| crystal | symmetry | functional | result | measured |
|---|---|---|---|---|
| Cr4CuSe8 | F-43m, #216 | r²SCAN | elastic constant (C11) 88.2 GPa; elastic constant (C12) 42.1 GPa; elastic constant (C44) 28.0 GPa | - |
| Au3LaCa2 | P4/mmm, #123 | r²SCAN | states at Fermi level with spin-orbit coupling 0.62 per eV per atom | - |
| GaZr2 | P6_3/mmc, #194 | r²SCAN | reflectance (450 nm) 53 %; reflectance (550 nm) 50 %; reflectance (633 nm) 49 %; reflectance (650 nm) 50 % | - |
| SrV2O10P2 | Fdd2, #43 | HSE | sizes of the largest moments within atomic spheres (V) 0.74 μB; sizes of the largest moments within atomic spheres (O) 0.12 μB | ordered moment = 0.9 μB (powder, for V, 1.8 K, saturation magnetization per V) |